Q: What does GFN1-xTB (tight binding) give for R8 silicon (external pressure of 2.5 GPa)?
A: The volume is 19 A^3/atom.
As measured, Si (Fd-3m) at ambient pressure has a volume of 20.02 Å³/atom (298 K, diffraction).